LDA gives In6AlP7 (I-4m2, tetragonal) a volume of 24.1 Å³ per atom.
HSE06 predicts that W3MoSe8 (Pmm2) has a calculated band gap of 1.29 eV.
rVV10 predicts that Ge2As2Te5 (P-3m1, trigonal) (0% unlike-species pairs, P-3m1 ordering) has a formation energy of -0.02 eV per atom.
PBE gives Ba2ZrSnO6 (P4/mmm, tetragonal) a hole mass (harmonic mean over directions) of 1.183 m_e.
PBE predicts that Y2GeSiO7 (Cm, monoclinic) (+3% strain along the [001] axis, no transverse cell relaxation) has an electron effective mass of 0.50 electron masses.
PBEsol predicts that InScAlN3 (P3m1) has a density of 4.762 g/cm³, a mean distance to the nearest neighbour of 1.999 Å, a lattice constant a of 3.393 Å, a lattice constant c of 16.01 Å and a mean distance from the Sc site to its 4 nearest neighbours of 2.064 Å.
Measurements on unstrained BaO2 (tetragonal, I4/mmm) find a density of 5.43 g/cm³. PBEsol gives tetragonal BaO2 (I4/mmm, tetragonal) ((100) biaxial strain, ε = +1.6%) a density of 5.736 g/cm³, a mean distance to the nearest neighbour of 1.885 Å, a shortest distance from O to its first shell of neighbours of 1.482 Å, a longest distance from O to its first shell of neighbours of 1.482 Å and a strain normal to the (100) plane of -1.211 %.
PBE gives Ga3NAs2 (P3m1, trigonal) a volume of 19.6 Å³ per atom.
In experiments on GaP (P63mc), the band gap is 2.19 eV (nanostructure, film, 10 K, photoluminescence excitation). GW (G0W0 from PBE) gives hexagonal GaP ((0001) biaxial strain, ε = +1.5%) a calculated band gap of 1.85 eV.
LDA gives a freestanding sheet of Ga2SeS (+0.5% in-plane biaxial strain) (remark: doubtful) an electron effective mass of 0.18 electron masses.
PET-MAD-S 1.6 (machine-learned potential) predicts that AlIn3Sb2P2 (Cmm2, orthorhombic) (pressure: 3 GPa) has a volume of 27.2 Å³ per atom.
PBEsol gives SiGe5N8 (Pm) (-0.75% biaxial strain in the (001) plane) an electron effective mass of 0.30 electron masses.
PBE gives LaAlTa2S8 (Cm, monoclinic) ((001) biaxial strain, ε = -2%) a volume of 23.6 Å³ per atom.
HSE06@PBE predicts that a freestanding sheet of InGaSSe has an electron affinity of 4.07 eV.
PET-MAD-S 1.6 (machine-learned potential) predicts that PdNi7Ge4Si4 (Pm, monoclinic) (+1.6% strain along the [001] axis, no transverse cell relaxation) has an energy relative to the unstrained cell of 2.032 meV/atom and a uniaxial stress, positive in tension of 3.018 GPa.
PBEsol gives LuF3 (P-3c1, trigonal) (remark: doubtful) an electron effective mass of 0.90 electron masses.